compound & space group & case & functional & remark & result & lab value \\
\hline
monoclinic IrNi3Si4 & Pm & (100) in-plane biaxial strain of -2% & MACE-MPA-0 (machine-learned potential) & - & strain energy per atom 7.855 meV per atom; mean in-plane stress σ∥ (positive = tensile) -5.038 GPa & - \\
monoclinic ordered Mg0.75Hg0.25S0.5Se0.5 & Cm & - & HSE06@PBE & - & calculated bandgap 2.22 eV & - \\
rhombohedral strontium nitride chloride & R-3m & (0001) in-plane biaxial strain of -1.5% & PBE & - & min. optical phonon freq. at Γ (imag. as negative) 104.0 1/cm & - \\
V6GaGe & Pm-3 & +2% biaxial strain in the (001) plane & PBEsol & - & net magnetic moment μ 0.00 μ_B/atom & - \\
orthorhombic TaW2MoS8 & Pmm2 & under uniaxial strain of +0.8% in the [100] direction & PBE+D3(BJ) & - & longest W–X distance (X = first-shell neighbor) 2.417 Å; average transverse strain -0.131 % & - \\
β-Si3N4 & P63/m & -2% uniaxial strain along [1-100] & GFN1-xTB (tight binding) & - & V/N 11.2 Å3/atom & unstrained Si3N4 (P63/m): volume = 10.42 Å³/atom (diffraction) \\
NaV2O4 & Fd-3m & - & r²SCAN & - & net magnetic moment μ 0.43 μ_B/atom & - \\
rhombohedral ordered Ga0.5Al0.5P0.5Sb0.5 & R3m & (0001) in-plane biaxial strain of -2.25% & PBEsol & - & V/N 23.7 Å3/atom & - \\
trigonal PbSi2Ge3 & P3m1 & under biaxial strain of +2.25% in the (0001) plane, other dimensions fixed & MACE-MPA-0 (machine-learned potential) & - & strain energy per atom 9.421 meV per atom; mean in-plane stress σ∥ (positive = tensile) 2.543 GPa & - \\
NbTaW2 & P4/mmm & - & MS2 & - & ΔEf -0.05 eV atom⁻¹ & - \\
carbon & - & ultrathin sheet, uniaxially strained in-plane by +1%, normal to a shortest lattice vector & PW91 & - & calculated bandgap 0.00 eV & - \\
Sb2Sr2CdFe2O8 & I4/mmm & - & optB88-vdW & doubtful: it includes the strain energy of another functional's geometry & ΔEf -1.80 eV atom⁻¹ & - \\
HfSnSi2O8 & I-4m2 & - & PBEsol & - & direction-averaged hole mass mh (harmonic mean) 2.289 m_0 & - \\
trigonal Ti2Te3 & P-31c & under uniaxial strain of -1.6% in the [0001] direction & r²SCAN & - & average transverse strain 0.451 % & - \\
orthorhombic Gd5Re2C7 & Cmmm & - & PBE+U & - & ΔEf -0.27 eV atom⁻¹ & - \\
Y2InGaO6 & P-6m2 & -1% uniaxial strain along [11-20] & LDA & - & calculated minimum direct band gap 2.612 eV & - \\
ordered HgGaS0.5Se1.5 & - & ultrathin sheet, at the lattice parameters of In2Ga2SSe3 & HSE06 & - & calculated bandgap 0.00 eV & - \\
tetragonal PbCaTi2O6 & P4/mmm & - & GW (G₀W₀@PBE) & - & calculated minimum direct band gap 3.233 eV & - \\
ZnSnO3 & R3c & +3% biaxial strain in the (0001) plane & r²SCAN & - & V/N 11.6 Å3/atom & - \\
orthorhombic manganese titanate & Imma & - & PBEsol+U & not the ground state & average electron effective mass 0.90 m_0 & - \\
stannite CuZn2GaS4 & - & under uniaxial strain of +2% in the [001] direction & PET-MAD-S 1.6+D3(BJ) (machine-learned potential) & - & V/N 18.9 Å3/atom & unstrained CuZn2GaS4 (I-42m): volume = 19.03 Å³/atom (299 K, diffraction) \\
Fe3CoNi2 & Pmmm & at 7.5 GPa & MEAM (force field) & - & V/N 11.1 Å3/atom & - \\
SnC & R3m & - & PET-MAD-S 1.6+D3(BJ) (machine-learned potential) & - & V/N 15.9 Å3/atom & - \\
rhombohedral ordered Sn0.25Si0.25Ge0.5 & R3m & under biaxial strain of +2.4% in the (0001) plane, other dimensions fixed & PBE & - & D(E) averaged from about 0.2 eV below to about 0.2 eV above EF 0.067 states/eV per atom; strain energy per atom 11.72 meV per atom; mean in-plane stress σ∥ (positive = tensile) 2.991 GPa & - \\